[PBEsol+DMFT] orthorhombic PdPtS2 (palladium platinum sulfide) (space group Pmmm): largest lasting moment of a d shell in the paramagnet = 0.000 μB, largest instantaneous moment of a d shell = 0.818 μB, mass enhancement of the quasiparticles = 1.024
[r2SCAN0] YPtSb (space group F-43m), -1.5% uniaxial strain along [111]: computed smallest direct gap = 1.510 eV; vs lab value: unstrained YPtSb (F-43m): band gap = 0.16 eV (high-temperature resistivity)
[r2SCAN+D3(BJ)] BeZn3O4 (space group I-42m): formation energy = -1.94 eV per atom
[rVV10] 3R-TaSe2: density of states within about 0.2 eV of the Fermi level = 0.846 states/eV per atom, mean Fermi velocity = 2.511 10⁵ m/s
[HSE06 hybrid DFT] monoclinic Sr3La3P3Te2Se (space group Cm) (remark: doubtful: it includes the strain energy of another functional's geometry): energy of mixing from SrLaPSe and SrLaPTe in the R3m structure = 8.729 meV/atom
[DFT-LDA] Ti2PdAu3 (space group P4mm): density of states within about 0.2 eV of the Fermi level = 0.614 states/eV per atom
[HISS] cubic Hf3N4, -1.5% uniaxial strain along [110]: lowest optical phonon at the zone centre (negative if imaginary) = 97.71 cm⁻¹
[r2SCAN+rVV10] monoclinic Zr4Te3Se5 (space group Cm): density of states within about 0.4 eV of the Fermi level = 0.137 states/eV per atom